Calculated properties

formula  space group  system  method  atomic volume [A^3/atom]  measured
NaAlGe  P4/nmm, #129  -  PET-OMat-S (machine-learned potential)  22  volume = 21.46 Å³/atom (diffraction)
AuCu<sub>2</sub>In  P-3m1, #164  -  DFT (PBEsol)  16  -
hexagonal nickel(II) selenide  -  -  DFT (r2SCAN)  15  volume = 15.51 Å³/atom (diffraction)
zinc(II) oxide  -  ε<sub>biax</sub> = +2.25% in the (0001) plane  Tersoff (force field)  12  unstrained ZnO (P63mc): volume = 11.90 Å³/atom (293 K, diffraction)
ordered Ga<sub>0.5</sub>Al<sub>0.5</sub>Sb  P-4m2, #115  ε<sub>biax</sub> = +1.2% in the (001) plane  PBE+D3  30  -
BAlPSb  P3m1, #156  -  DFT (PBE)  20  -
RbYS2  R-3m  -  DFT-LDA  25  volume = 26.95 Å³/atom (302 K, diffraction)
potassium iodide  Fm-3m, #225  -  DFT (PBE)  46  volume = 44.09 Å³/atom (diffraction)
hexagonal palladium monotelluride  -  ε<sub>biax</sub> = -0.75% in the (0001) plane  MACE-MPA-0 (machine-learned potential)  22  unstrained PdTe (P63/mmc): volume = 21.17 Å³/atom (diffraction)
OsO2  P42/mnm  -1.5% biaxial strain in the (110) plane  DFT (PBEsol)  10  unstrained OsO2 (P42/mnm): volume = 10.75 Å³/atom (diffraction)
B2 LuAu  Pm-3m  -  DFT (PBEsol)  21  volume = 21.35 Å³/atom (diffraction)
wurtzite cadmium selenide  P6<sub>3</sub>mc, #186  at p = 4 GPa  DFT (PBEsol)  26  CdSe (P63mc) at ambient pressure: volume = 28.05 Å³/atom (diffraction)
TaSiC<sub>2</sub>  R3m, #160  -  PET-OMat-S (machine-learned potential)  12  -
LiAg  P4/mmm, #123  (1,1) superlattice  DFT (PBE)  16  LiAg (Pm-3m): volume = 15.90 Å³/atom (diffraction)
fluorite-type CoSi2  Fm-3m  at 10 GPa  vdW-DF-cx  12  CoSi2 (Fm-3m) at ambient pressure: volume = 12.87 Å³/atom (diffraction)
In<sub>3</sub>PSb<sub>2</sub>  Imm2, #44  -  PET-OMAD-S (machine-learned potential)  31  -